DFT results

- tetragonal TiPtCu2 in P4/mmm: GGA-PBEsol volume per atom 13.4 Å^3/atom
- orthorhombic Rb2BeO2 in Ibam: GGA-PBEsol enthalpy of formation -1.76 eV atom⁻¹
- Mn2OSe in I-42d, on the lattice of Zn2OSe: GGA-PBEsol softest optical mode frequency at q = 0 (negative if unstable) -31.41 cm⁻¹
- tetragonal NbPd6Sb in P4/mmm: GGA-PBEsol volume per atom 15.4 Å^3/atom
- rhombohedral W2CSe2 in R-3m: r2SCAN+D3(BJ) (remark: without LO-TO splitting) highest-frequency Γ mode without LO–TO splitting 652 cm⁻¹
- monoclinic CaC2-III: HSE calculated smallest valence-to-conduction band gap at the same k-point 4.136 eV
- tetragonal NbWRu6Si4 in I4/mmm, ε_[001] = -1%, uniaxial: HISS volume per atom 12.9 Å^3/atom
- orthorhombic Ta2O5 in Cmmm, +4.5% [001]/[100] shear strain: r2SCAN+D3(BJ) (remark: without LO-TO splitting) highest-frequency Γ mode without LO–TO splitting 866 cm⁻¹
- TiIrRhIn in I-4m2, -1% biaxial strain in the (001) plane: r²SCAN softest optical mode frequency at q = 0 (negative if unstable) 138.7 cm⁻¹
- tetragonal Ba3Ti2S6 in I4/mmm, biaxially strained by +0.5% in the (001) plane: MACE-MPA-0 (machine-learned potential) softest optical mode frequency at q = 0 (negative if unstable) 42.56 cm⁻¹
- hexagonal SrAu5 in P6/mmm: HSE calculated E_gap 0.00 eV
- trigonal ordered MoS0.5Te1.5 in P-3m1, -3% equibiaxial strain in (0001), other strain components zero: PBEsol+DMFT largest long-lived d-shell local moment in the paramagnetic state 0.000 μB, largest unscreened (instantaneous) d-shell local moment 1.764 μB
- tetragonal CGe2Pb5 in I-42m: r²SCAN ρ_calc 8.214 g cm⁻³, average nearest-neighbor distance 2.525 angstrom, unit cell dimension a 6.331 angstrom, c lattice constant 12.04 angstrom, avg. NN distance (Pb) 2.466 angstrom
- tetragonal MgZr2Sn in P4/mmm: GGA-PBEsol incompressibility 94 GPa
- rhombohedral Ga4AlPAs4 in R3m, biaxially strained by -1.5% in the (0001) plane: GFN1-xTB (tight binding) strain energy 4.275 meV atom⁻¹, average in-plane normal stress (+ tensile, − compressive) -2.026 GPa
- tetragonal Mg3CuAg2 in P4/mmm: HSE density of states within about 0.2 eV of the Fermi energy 0.263 states/eV per atom
- tetragonal Hf2ZrAg in P4/mmm: r²SCAN basal-plane ρe-ph at 300 K 37.10 μΩ cm, phonon-limited electrical resistivity ρc at 300 K 58.16 μΩ cm, electron-phonon coupling parameter 0.432, 300 K electron mean free path 4.598 nm
- orthorhombic Zr2HfN3 in Immm: vdW-DF-C09 calculated E_gap 0.00 eV
- orthorhombic GeS, ε_[001] = +1.6%, uniaxial: r2SCAN+rVV10 strain energy 0.454 meV atom⁻¹, uniaxial stress (+ tensile, − compressive) 0.431 GPa
- tetradymite-type Sb2SeTe2, under an applied pressure of 4 GPa: LDA (remark: without LO-TO splitting) highest-frequency Γ mode without LO–TO splitting 191 cm⁻¹ [measured: Sb2SeTe2 (rhombohedral tetradymite-type, R-3m) at ambient pressure: highest zone-centre phonon 168 cm⁻¹ (300 K, polarised micro-Raman)]
- orthorhombic Mg2Cd3S2Te3 in Imm2: r²SCAN ρ_calc 4.589 g cm⁻³, average nearest-neighbor distance 2.609 angstrom, unit cell dimension a 4.415 angstrom, lattice parameter b 22.16 angstrom, c lattice constant 6.161 angstrom, average Mg-site bond length (4 nearest neighbors) 2.694 angstrom
- monoclinic MnTa2O6 in C2/m: r²SCAN ρ_calc 7.478 g cm⁻³, average nearest-neighbor distance 1.891 angstrom, unit cell dimension a 9.883 angstrom, lattice parameter b 3.774 angstrom, c lattice constant 6.768 angstrom, lattice parameter β (conventional cell) 115.6 deg [measured: MnTa2O6 (manganotantalite, Pbcn): density 8.003 g/cm³ (given as specific gravity)]
- monoclinic KNaTl2Cl4 in P2/m: MACE-MPA-0 (machine-learned potential) G_Hill 8.07 GPa, Young's modulus (Voigt–Reuss–Hill average) 21.17 GPa, νH 0.311, vL (polycrystal) 2.710 km/s, transverse wave speed cT in a polycrystalline solid 1.419 km/s, ΘD (elastic) 149.3 K
- trigonal InGaNBi in P3m1: AM05 (remark: without LO-TO splitting) highest-frequency Γ mode without LO–TO splitting 515 cm⁻¹
- LiYTe2 in R-3m: LDA (VWN) conduction-band effective mass 0.40 m_e
- monoclinic NaIn2GaI4 in P2/m: GGA-PBEsol volume per atom 36.3 Å^3/atom
- tetragonal Nb3Ru4Mo in P4/mmm: GGA-PBEsol softest optical mode frequency at q = 0 (negative if unstable) 68.92 cm⁻¹
- tetragonal MnBeZn2O4 in I-42m, -2.4% [110] uniaxial strain, lateral dimensions fixed: r²SCAN calculated E_gap 0.71 eV
- monoclinic SrZnAl2O5 in C2: GGA-PBEsol conduction-band effective mass 0.36 m_e
- CdSiS3 in R-3: MACE-MPA-0 (machine-learned potential) volume per atom 19.5 Å^3/atom
- monoclinic AgCNS, under an applied pressure of 16 GPa: GGA-PBEsol (remark: without LO-TO splitting) highest-frequency Γ mode without LO–TO splitting 2178 cm⁻¹ [measured: AgCNS (C2/c) at ambient pressure: highest zone-centre phonon 2150 cm⁻¹ (powder, Raman)]
- trigonal Hf2ZrWN4 in P3m1: GGA-PBEsol density of states within about 0.2 eV of the Fermi energy 0.407 states/eV per atom, G_Hill 139.5 GPa, Young's modulus (Voigt–Reuss–Hill average) 360.8 GPa, stiffness matrix element C11 503.9 GPa, stiffness matrix element C12 186.1 GPa, stiffness matrix element C13 192.3 GPa